Calculations on NbSTe (Imma, no. 74) with DFT (PBEsol) yield a V/N of 21.8 A^3/atom. In experiments on CsNbO3 (P21/c), the volume is 18.67 Å³/atom (diffraction). Calculations on caesium niobate (R3m, no. 160) with mBEEF yield a V/N of 16.5 A^3/atom.